| Crystal | Space group | Theory | Result | measured |
|---|---|---|---|---|
| β-SrCN₂ | - | HSE06 | D_calc 3.063 g/cm^3; avg. NN distance rNN 1.580 angstrom; lattice parameter along the a axis 3.986 angstrom; lattice constant c 15.09 angstrom; ⟨dNN⟩ (Sr site, 6-fold coordination) 2.637 angstrom | a = 3.973, c = 15.028 Å (293 K, diffraction) |
| Lu₂B₃C | Imm2, #44 | r2SCAN | D_calc 10.45 g/cm^3; avg. NN distance rNN 2.042 angstrom; lattice parameter along the a axis 3.112 angstrom; unit-cell parameter b 7.472 angstrom; lattice constant c 5.391 angstrom; ⟨dNN⟩ (Lu site, 12-fold coordination) 2.592 angstrom | - |
| ordered NaBr₀.₇₅Cl₀.₂₅ | Amm2, #38 | r2SCAN | D_calc 2.192 g/cm^3; avg. NN distance rNN 2.750 angstrom; mean bond length at the Br site for 4-fold coordination 2.827 angstrom; mean bond length at the Cl site for 4-fold coordination 2.700 angstrom | - |
| SrGa₂H₆ | R3m, #160 | r²SCAN+D3(BJ) | D_calc 2.922 g/cm^3; avg. NN distance rNN 1.735 angstrom; lattice parameter along the a axis 4.997 angstrom; lattice constant c 18.38 angstrom; ⟨dNN⟩ (Sr site, 18-fold coordination) 3.083 angstrom | - |
| ZrNb₂ReS₈ | P3m1, #156 | r²SCAN+D3(BJ) | D_calc 5.027 g/cm^3; avg. NN distance rNN 2.475 angstrom; lattice parameter along the a axis 3.368 angstrom; lattice constant c 24.20 angstrom; ⟨dNN⟩ (Re site, 6-fold coordination) 2.410 angstrom | - |
| Ca4BiSeSI | I-4m2 | r2SCAN | D_calc 4.259 g/cm^3; avg. NN distance rNN 3.009 angstrom; lattice parameter along the a axis 6.161 angstrom; lattice constant c 12.47 angstrom; mean bond length at the Se site for 6-fold coordination 3.147 angstrom; mean bond length at the S site for 6-fold coordination 3.042 angstrom | - |
| CdGaAsSe | R3m, #160 | r2SCAN | D_calc 5.471 g/cm^3; avg. NN distance rNN 2.503 angstrom; lattice parameter along the a axis 4.117 angstrom; lattice constant c 20.85 angstrom; ⟨dNN⟩ (Ga site, 4-fold coordination) 2.481 angstrom | - |
| SrYNO | P4/mmm, #123 | HSE06 | D_calc 5.433 g/cm^3; avg. NN distance rNN 2.478 angstrom; lattice parameter along the a axis 3.505 angstrom; lattice constant c 5.138 angstrom; ⟨dNN⟩ (Sr site, 6-fold coordination) 2.509 angstrom | - |
| Cd₂AlBiO₆ | R3, #146 | r2SCAN | D_calc 7.891 g/cm^3; avg. NN distance rNN 2.001 angstrom; lattice parameter along the a axis 5.455 angstrom; lattice constant c 13.64 angstrom; ⟨dNN⟩ (Cd site, 6-fold coordination) 2.374 angstrom | - |
| Pd4Si3Ge | Pm | r2SCAN | D_calc 8.004 g/cm^3; avg. NN distance rNN 2.444 angstrom; lattice parameter along the a axis 5.611 angstrom; unit-cell parameter b 3.494 angstrom; lattice constant c 6.164 angstrom; cell angle beta (conventional cell) 90.05 deg | - |
| Rb2LiAlF6 | Fm-3m | r2SCAN | D_calc 4.024 g/cm^3; avg. NN distance rNN 2.076 angstrom; lattice parameter along the a axis 8.074 angstrom; ⟨dNN⟩ (Al site, 6-fold coordination) 1.833 angstrom | - |
| ordered Sn₀.₆₂₅Si₀.₃₇₅ | Cm, #8 | r2SCAN | D_calc 4.838 g/cm^3; avg. NN distance rNN 2.625 angstrom; lattice parameter along the a axis 14.42 angstrom; unit-cell parameter b 4.348 angstrom; lattice constant c 7.536 angstrom; cell angle beta (conventional cell) 100.0 deg | - |
| ordered InTe₀.₅Se₀.₅ | Cm, #8 | r²SCAN+D3(BJ) | D_calc 5.495 g/cm^3; avg. NN distance rNN 2.699 angstrom; lattice parameter along the a axis 7.221 angstrom; unit-cell parameter b 12.49 angstrom; lattice constant c 9.055 angstrom; cell angle beta (conventional cell) 104.5 deg | - |
| Sn₃NO₄F₃ | R3, #146 | r2SCAN | D_calc 4.248 g/cm^3; avg. NN distance rNN 1.767 angstrom; lattice parameter along the a axis 11.29 angstrom; lattice constant c 5.219 angstrom; ⟨dNN⟩ (N site, 4-fold coordination) 1.574 angstrom | - |
| CaCdOSe | P6₃mc, #186 | r2SCAN | D_calc 4.893 g/cm^3; avg. NN distance rNN 2.311 angstrom; lattice parameter along the a axis 3.935 angstrom; lattice constant c 12.53 angstrom; ⟨dNN⟩ (Ca site, 3-fold coordination) 2.364 angstrom | - |
| Mo3Co | Cmmm | r2SCAN | D_calc 10.12 g/cm^3; avg. NN distance rNN 2.531 angstrom; lattice parameter along the a axis 3.284 angstrom; unit-cell parameter b 4.182 angstrom; lattice constant c 8.285 angstrom; ⟨dNN⟩ (Co site, 14-fold coordination) 2.741 angstrom | - |
| InGa₂P₃ | Pmm2, #25 | r2SCAN | D_calc 4.370 g/cm^3; avg. NN distance rNN 2.395 angstrom; lattice parameter along the a axis 3.953 angstrom; unit-cell parameter b 11.89 angstrom; lattice constant c 5.613 angstrom; ⟨dNN⟩ (P site, 4-fold coordination) 2.428 angstrom | - |
| ordered Ga₀.₂Sc₀.₄In₀.₄N | C2/m, #12 | r2SCAN | D_calc 6.581 g/cm^3; avg. NN distance rNN 2.212 angstrom; lattice parameter along the a axis 10.65 angstrom; unit-cell parameter b 3.207 angstrom; lattice constant c 7.805 angstrom; cell angle beta (conventional cell) 119.6 deg | - |
| Au3BiSe4 | I-42m | r2SCAN | D_calc 8.361 g/cm^3; avg. NN distance rNN 2.595 angstrom; lattice parameter along the a axis 6.078 angstrom; lattice constant c 12.00 angstrom; mean bond length at the Au site for 4-fold coordination 2.569 angstrom | - |
| Ta₂Zr₄C₃ | P3m1, #156 | r2SCAN | D_calc 8.812 g/cm^3; avg. NN distance rNN 2.254 angstrom; lattice parameter along the a axis 3.240 angstrom; lattice constant c 15.81 angstrom; ⟨dNN⟩ (Zr site, 3-fold coordination) 2.302 angstrom | - |
| Cr₂CSn | P6₃/mmc, #194 | PBEsol | D_calc 7.783 g/cm^3; avg. NN distance rNN 2.193 angstrom; lattice parameter along the a axis 3.056 angstrom; lattice constant c 12.39 angstrom; ⟨dNN⟩ (Cr site, 3-fold coordination) 1.990 angstrom | - |
| SnPb₅Si₂ | Amm2, #38 | r2SCAN | D_calc 7.208 g/cm^3; avg. NN distance rNN 2.761 angstrom; lattice parameter along the a axis 4.588 angstrom; unit-cell parameter b 9.055 angstrom; lattice constant c 13.43 angstrom; ⟨dNN⟩ (Pb site, 4-fold coordination) 2.889 angstrom | - |
| CaPdGa₂Sn | I4mm, #107 | PBEsol | D_calc 6.475 g/cm^3; avg. NN distance rNN 2.683 angstrom; lattice parameter along the a axis 4.167 angstrom; lattice constant c 11.95 angstrom; ⟨dNN⟩ (Sn site, 5-fold coordination) 2.783 angstrom | - |
| CoB | Cmcm, #63 | r2SCAN | D_calc 7.595 g/cm^3; avg. NN distance rNN 1.942 angstrom; lattice parameter along the a axis 2.841 angstrom; unit-cell parameter b 7.122 angstrom; lattice constant c 3.014 angstrom; ⟨dNN⟩ (Co site, 7-fold coordination) 2.098 angstrom | CoB (Pnma): density = 7.32 g/cm³ (theoretical density) |